Simulation summary

| Crystal | Symmetry | System | Functional | Result | measured |
|---|---|---|---|---|---|
| cubic NiP2 | Pa-3 | - | GGA-PBEsol | Voigt–Reuss–Hill shear modulus 103.1 GPa; isotropic Young's modulus in the Voigt–Reuss–Hill (VRH) scheme 256.1 GPa; stiffness matrix element C11 374.4 GPa; stiffness matrix element C12 60.66 GPa; stiffness matrix element C44 77.41 GPa; polycrystalline Poisson's ratio ν (Hill average) 0.242 | - |
| ScInN2 | R3m | +1.6% biaxial strain in the (0001) plane | GGA-PBEsol | Voigt–Reuss–Hill shear modulus 47.06 GPa; isotropic Young's modulus in the Voigt–Reuss–Hill (VRH) scheme 125.9 GPa; stiffness matrix element C11 216.5 GPa; stiffness matrix element C12 100.0 GPa; stiffness matrix element C13 81.15 GPa | - |
| antifluorite dipotassium monosulfide | - | - | GGA-PBEsol | Voigt–Reuss–Hill shear modulus 10.13 GPa; isotropic Young's modulus in the Voigt–Reuss–Hill (VRH) scheme 26.12 GPa; stiffness matrix element C11 36.72 GPa; stiffness matrix element C12 12.70 GPa; stiffness matrix element C44 9.04 GPa | - |
| beryllium telluride | F-43m | under 4 GPa | GGA-PBEsol | Voigt–Reuss–Hill shear modulus 43.56 GPa; isotropic Young's modulus in the Voigt–Reuss–Hill (VRH) scheme 109.7 GPa; stiffness matrix element C11 116.9 GPa; stiffness matrix element C12 55.22 GPa; stiffness matrix element C44 54.89 GPa | BeTe (F-43m): C11 89 GPa (film, Raman frequencies of folded acoustic phonons) |
| hexagonal diamond Si | P63/mmc | - | GGA-PBEsol | Voigt–Reuss–Hill shear modulus 60.03 GPa; isotropic Young's modulus in the Voigt–Reuss–Hill (VRH) scheme 148.5 GPa; ΔE vs. the cubic diamond phase 9.50 meV/atom; polycrystalline Poisson's ratio ν (Hill average) 0.237; empirical Vickers hardness estimate 9.064 GPa | Si (Fd-3m): shear modulus 66.5 GPa, Young's modulus 160 GPa (298 K), Poisson's ratio 0.23 (polycrystal), microindentation hardness 1150 kgf/mm² |
| BaSrCl4 | P4/mmm | - | PET-OMAD-S (machine-learned potential) | Voigt–Reuss–Hill shear modulus 11.73 GPa; isotropic Young's modulus in the Voigt–Reuss–Hill (VRH) scheme 31.70 GPa; maximum phonon frequency at Γ (simulation cell) 197.1 cm^-1; excess enthalpy over a mechanical mixture of Fm-3m SrCl2 and Fm-3m BaCl2 6.981 meV/atom; polycrystalline Poisson's ratio ν (Hill average) 0.351; polycrystalline longitudinal sound velocity 3.860 km s⁻¹ | - |
| rock-salt sodium fluoride | Fm-3m | - | DFT-LDA | Voigt–Reuss–Hill shear modulus 37.95 GPa; isotropic Young's modulus in the Voigt–Reuss–Hill (VRH) scheme 94.85 GPa; stiffness matrix element C11 138.2 GPa; stiffness matrix element C12 25.60 GPa; stiffness matrix element C44 28.99 GPa | shear modulus 30.7 GPa, Young's modulus 76.99 GPa (NaCl structure, polycrystal, 298 K, Voigt-Reuss-Hill average of single-crystal constants, from single-crystal elastic constants), C11 97 GPa, C12 24.2 GPa (single crystal), C44 28.99 GPa (4.2 K) |
| cubic barium difluoride | - | - | GGA-PBEsol | Voigt–Reuss–Hill shear modulus 25.94 GPa; isotropic Young's modulus in the Voigt–Reuss–Hill (VRH) scheme 68.36 GPa; stiffness matrix element C11 96.64 GPa; stiffness matrix element C12 45.59 GPa; stiffness matrix element C44 26.21 GPa | shear modulus 25.5 GPa (298 K, ultrasonic pulse superposition), Young's modulus 66.03 GPa (surface modulus of uncoated optical substrate), C11 91.99 GPa (single crystal, 298 K), C12 42.82 GPa (cubic, single crystal, 195 K), C44 25.4 GPa (300 K) |
| TaRuN | P4/nmm | - | PET-OMat-S (machine-learned potential) | Voigt–Reuss–Hill shear modulus 161.2 GPa; isotropic Young's modulus in the Voigt–Reuss–Hill (VRH) scheme 407.0 GPa; stiffness matrix element C11 493.2 GPa; stiffness matrix element C12 244.8 GPa; stiffness matrix element C13 158.9 GPa; stiffness matrix element C33 465.7 GPa | - |
| germanium | - | under 2 GPa | GGA-PBEsol | Voigt–Reuss–Hill shear modulus 50.35 GPa; isotropic Young's modulus in the Voigt–Reuss–Hill (VRH) scheme 124.2 GPa; stiffness matrix element C11 126.0 GPa; stiffness matrix element C12 53.25 GPa; stiffness matrix element C44 62.63 GPa | Ge (Fd-3m) at ambient pressure: shear modulus 55 GPa (polycrystal, 298 K), Young's modulus 133 GPa (single crystal, 298 K, whisker, along its axis), C11 128.35 GPa (single crystal, 298 K), C44 66.8 GPa (single crystal, 298 K); Ge (diamond, Fd-3m) at ambient pressure: C12 47.7 GPa (single crystal) |
| CdBeSSe | P3m1 | - | PET-OMAD-S (machine-learned potential) | Voigt–Reuss–Hill shear modulus 25.15 GPa; isotropic Young's modulus in the Voigt–Reuss–Hill (VRH) scheme 66.53 GPa; stiffness matrix element C11 82.61 GPa; stiffness matrix element C12 44.61 GPa; stiffness matrix element C13 42.53 GPa; stiffness matrix element C33 156.7 GPa | - |
| TiNb2CN2 | I4/mmm | - | PET-MAD-S 1.6 (machine-learned potential) | Voigt–Reuss–Hill shear modulus 127.0 GPa; isotropic Young's modulus in the Voigt–Reuss–Hill (VRH) scheme 324.8 GPa; stiffness matrix element C11 410.1 GPa; stiffness matrix element C12 263.2 GPa; stiffness matrix element C13 97.85 GPa; stiffness matrix element C33 473.4 GPa | - |
| Mg3Sb2 | C2/m | - | GGA-PBEsol | Voigt–Reuss–Hill shear modulus 19.13 GPa; isotropic Young's modulus in the Voigt–Reuss–Hill (VRH) scheme 50.33 GPa; polycrystalline Poisson's ratio ν (Hill average) 0.315; polycrystalline longitudinal sound velocity 4.175 km s⁻¹; polycrystalline shear wave velocity 2.168 km s⁻¹; Debye temperature from elastic constants 244.4 K | Mg3Sb2 (P-3m1): shear modulus 15.7 GPa (resonant ultrasound spectroscopy), Young's modulus 41 GPa (approximate value), longitudinal speed of sound 3.794 km/s (polycrystal, resonant ultrasound spectroscopy), transverse speed of sound 1.98 km/s, Debye temperature 241 K (single crystal, calorimetric, T^3 term of low-temperature heat capacity) |
| zinc-blende aluminum monophosphide | - | - | DFT-LDA | Voigt–Reuss–Hill shear modulus 47.48 GPa; isotropic Young's modulus in the Voigt–Reuss–Hill (VRH) scheme 121.1 GPa; stiffness matrix element C11 132.8 GPa; stiffness matrix element C12 68.65 GPa; stiffness matrix element C44 61.78 GPa; maximum phonon frequency at Γ (simulation cell) 441.5 cm^-1 | - |
| α-anhydrous beryllium sulfate | - | - | r2SCAN meta-GGA | Voigt–Reuss–Hill shear modulus 36.49 GPa; isotropic Young's modulus in the Voigt–Reuss–Hill (VRH) scheme 81.82 GPa; stiffness matrix element C11 88.45 GPa; stiffness matrix element C12 -22.18 GPa; stiffness matrix element C13 29.21 GPa | - |
| WVN2 | P-6m2 | - | MACE-MPA-0 (machine-learned potential) | Voigt–Reuss–Hill shear modulus 154.3 GPa; isotropic Young's modulus in the Voigt–Reuss–Hill (VRH) scheme 401.5 GPa; stiffness matrix element C11 578.3 GPa; stiffness matrix element C12 274.6 GPa; stiffness matrix element C13 184.8 GPa; stiffness matrix element C33 586.6 GPa | - |
| CsCl-type SiRu | - | - | PET-OMAD-S (machine-learned potential) | Voigt–Reuss–Hill shear modulus 113.6 GPa; isotropic Young's modulus in the Voigt–Reuss–Hill (VRH) scheme 295.8 GPa; stiffness matrix element C11 455.3 GPa; stiffness matrix element C12 146.8 GPa; stiffness matrix element C44 92.35 GPa; polycrystalline Poisson's ratio ν (Hill average) 0.302 | - |
| ZrHfNb2N4 | P-6m2 | - | PET-OMAD-S (machine-learned potential) | Voigt–Reuss–Hill shear modulus 138.0 GPa; isotropic Young's modulus in the Voigt–Reuss–Hill (VRH) scheme 352.3 GPa; stiffness matrix element C11 456.6 GPa; stiffness matrix element C12 165.7 GPa; stiffness matrix element C13 165.4 GPa; stiffness matrix element C33 455.7 GPa | - |
| NaMgSb | P4/nmm | - | GGA-PBEsol | Voigt–Reuss–Hill shear modulus 16.25 GPa; isotropic Young's modulus in the Voigt–Reuss–Hill (VRH) scheme 41.03 GPa; stiffness matrix element C11 64.90 GPa; stiffness matrix element C12 6.86 GPa; stiffness matrix element C13 15.68 GPa; stiffness matrix element C33 53.11 GPa | - |
| ordered Ga0.5Al0.5N | R-3m | - | GGA-PBEsol | Voigt–Reuss–Hill shear modulus 179.9 GPa; isotropic Young's modulus in the Voigt–Reuss–Hill (VRH) scheme 435.0 GPa; stiffness matrix element C11 547.3 GPa; stiffness matrix element C12 121.8 GPa; stiffness matrix element C13 77.51 GPa | - |
| Al4P3N | R3m | - | GGA-PBEsol | Voigt–Reuss–Hill shear modulus 44.34 GPa; isotropic Young's modulus in the Voigt–Reuss–Hill (VRH) scheme 115.5 GPa; stiffness matrix element C11 152.9 GPa; stiffness matrix element C12 68.97 GPa; stiffness matrix element C13 56.83 GPa | - |
| indium monobromide | Cmcm | - | PET-OMAD-S (machine-learned potential) | Voigt–Reuss–Hill shear modulus 8.11 GPa; isotropic Young's modulus in the Voigt–Reuss–Hill (VRH) scheme 21.58 GPa; polycrystalline Poisson's ratio ν (Hill average) 0.331; polycrystalline longitudinal sound velocity 2.454 km s⁻¹; polycrystalline shear wave velocity 1.234 km s⁻¹; Debye temperature from elastic constants 132.1 K | - |
| antifluorite dicalcium germanide | - | - | GGA-PBEsol | Voigt–Reuss–Hill shear modulus 24.86 GPa; isotropic Young's modulus in the Voigt–Reuss–Hill (VRH) scheme 61.07 GPa; stiffness matrix element C11 83.11 GPa; stiffness matrix element C12 14.66 GPa; stiffness matrix element C44 20.02 GPa | - |
| In2GaAs2Sb | I-4m2 | - | MACE-MPA-0 (machine-learned potential) | Voigt–Reuss–Hill shear modulus 21.00 GPa; isotropic Young's modulus in the Voigt–Reuss–Hill (VRH) scheme 55.08 GPa; stiffness matrix element C11 79.85 GPa; stiffness matrix element C12 23.41 GPa; stiffness matrix element C13 41.15 GPa; stiffness matrix element C33 66.83 GPa | - |